{"formula": "Be", "sg": "P63/mmc", "xc": "AM05", "remark": "doubtful", "lowest zone-centre optic mode frequency (negative when imaginary) [cm^-1]": 495.4}
{"formula": "YPtBi", "sg": "F-43m", "case": "+2% uniaxial strain along [111]", "xc": "PBE", "average volume per atom [Å³ per atom]": 25.8}
{"formula": "SSe3W2", "sg": "#8", "case": "+1.5% biaxial strain in the (100) plane", "xc": "GW (G₀W₀@PBE)", "theoretical band gap [eV]": 1.22}
{"formula": "MnBi2Te4", "sg": "R-3m", "case": "+3% biaxial strain in the (0001) plane", "xc": "LDA", "largest local magnetic moment (spin contribution) [μ_B]": 4.655, "measured": "unstrained MnBi2Te4 (R-3m): ordered moment 4.04 μB (for Mn, 10 K, neutron powder diffraction)"}